formula	space group	system	lab value	theory	remark	cell volume per atom [Å³/atom]
PtFe15	Pm-3m	+0.5% uniaxial strain along [001]	-	DFT-PBEsol	-	11
Al2Zr2TeSe	P4mm	-1% biaxial strain in the (110) plane	-	DFT (r2SCAN)	-	22
KLiMnO2	C2/m	spins ferromagnetic	-	DFT (r2SCAN)	-	13
C8H7BrO2	P-1	at 4 GPa	C8H7BrO2 (P-1) at ambient pressure: volume 10.70 Å³/atom (173 K, diffraction)	r²SCAN+D3(BJ)	-	9
AsH4Br	P4/nmm	-	-	r²SCAN+D3(BJ)	-	13
CuInSn6	R-3	-1.2% uniaxial strain along [1-100]	-	DFT-PBEsol	-	25
MgCdCu3Ga	P6_3mc	-	-	MS0	-	14
PuOs2Si2	I4/mmm	-	-	DFT-PBEsol	-	16
cuprokalininite (CuCr2S4)	-	started as Fd-3m	volume 16.88 Å³/atom (diffraction)	DFT-PBEsol	-	16
Rh2Mg3	P-3m1	-	-	hybrid DFT (HSE06)	-	18
ordered Cd0.2Zn0.8Se0.2Te0.8	Imm2	-	-	Stillinger-Weber (force field)	-	28
Ru2Si	P63/mmc	-	-	DFT-PBEsol	-	13
AsCl3	R-3	at 8 GPa	-	r²SCAN+D3(BJ)	-	21
Cr2Mn3Al	P4/mmm	+1.5% biaxial strain in the (100) plane	-	MACE-MPA-0 (machine-learned potential)	-	12
TiNi5As	P4/mmm	-	-	PET-OMat-S (machine-learned potential)	-	12
ordered GeSe0.5Te0.5	P2_1/m	-	-	r²SCAN+rVV10	-	26
Mn5Te4	I4/m	spins alternating (001) planes	-	DFT (r2SCAN)	-	24
Gd8Hf2CuSb5	I422	-	-	PBE+U	-	26
ordered W0.75Mo0.25O3	I4mm	-	-	SevenNet-l3i5 (machine-learned potential)	-	14
Ta2WB6	R-3m	-2% uniaxial strain along [11-20]	-	PET-OMat-S (machine-learned potential)	-	9
CmS2	P2_1/m	-	-	MS1	-	20
B2PAs	P3m1	+2.4% biaxial strain in the (0001) plane	-	PET-OMat-S (machine-learned potential)	-	13
TiFePb	P6_3/mmc	-	-	DFT-PBEsol	not the ground state	16
MgGeTe2	P4/mmm	-	-	vdW-DF-cx	-	27
MgGeS3	C2/c	-	-	MACE-MPA-0 (machine-learned potential)	-	21
stannite Cu2ZnGeS4	I-42m	-	-	hybrid DFT (HSE06)	-	19
Ta3Ag	Cmmm	at 8 GPa	-	r²SCAN+rVV10	-	17
Y2TaCo2	Immm	+3% biaxial strain in the (001) plane	-	SevenNet-0 (machine-learned potential)	-	20
NiIn5	I4/mcm	-	-	DFT-PBEsol	-	22
MoMnAs	F-43m	-	-	DFT (r2SCAN)	-	15
TiHfZrTaSe8	Cm	at 4 GPa	-	rev-vdW-DF2	-	21
MnFeCoNi	Pmmm	at 3 GPa	-	DFT-PBEsol	-	10